According to DFT (LDA), the cadmium mercury zinc selenide Cd3HgZn2Se6 (Cm, no. 8) has an average volume per atom of 25.6 Å^3/atom. At the MACE-MPA-0 (machine-learned potential) level, RhZn2Al6 intermetallic (P-62m, no. 189) shows an isotropic shear modulus μ (Hill approximation) of 30.07 GPa, a Young's modulus E in the Hill approximation of 80.87 GPa, a c11 of 152.9 GPa, a c12 of 75.42 GPa, a c13 of 67.54 GPa and a c33 of 89.82 GPa. At the DFT (LDA) level, NaGeP (P3m1) shows a hole effective mass (harmonic mean over directions) of 0.446 m₀, an isotropic shear modulus μ (Hill approximation) of 28.14 GPa, a Young's modulus E in the Hill approximation of 69.68 GPa, a c11 of 115.1 GPa and a c12 of 24.85 GPa. At the RPA@r2SCAN level, the lithium tantalum ruthenium germanide LiTaRuGe (F-43m, no. 216) shows a formation enthalpy of -0.43 eV/atom. At the DFT-PBEsol level, the hafnium tantalum nitride Hf3TaN3 (R3m, no. 160) shows a formation enthalpy of -1.40 eV/atom. According to rVV10, the titanium sulfide TiS3 (Cmcm, no. 63) ((010) biaxial strain, ε = +1.5%) (remark: without LO-TO splitting) has a maximum zone-center phonon frequency (no LO-TO splitting) of 530 cm-1. In the lab, unstrained TiS3 (monoclinic, P21/m) shows a highest zone-centre phonon of 556 cm⁻¹ (300 K, Raman spectroscopy). According to HISS, Rh2CoAl3 intermetallic (P4/mmm, no. 123) has a lowest q = 0 optical phonon frequency ν_opt (minus sign if imaginary) of 123.7 cm-1. According to HSE06+D3, the gallium telluride GaTe (R-3m, no. 166) has a calculated bandgap of 0.90 eV. In experiments on GaTe (layered, C2/m), the band gap is 1.66 eV (300 K). At the optPBE-vdW level, Ti3Mo2Cu intermetallic (P4/mmm, no. 123) shows a formation enthalpy of -0.11 eV/atom. According to hybrid DFT (HSE06), AuLi intermetallic (I4_1/amd, no. 141) has a calculated bandgap of 0.00 eV. At the HISS level, the barium indium lead oxide BaIn2PbO6 (R-3, no. 148) shows a c33 of 129.2 GPa, a c44 of 23.46 GPa, an isotropic Poisson ratio (VRH) of 0.302, a longitudinal sound velocity vl (polycrystalline) of 4.842 km/s, a polycrystalline transverse sound velocity of 2.579 km/s and a θD^el of 333.0 K. According to hybrid DFT (HSE06), ordered In0.25Ga0.25Al0.5N (P-42m, no. 111) has a calculated bandgap of 3.12 eV.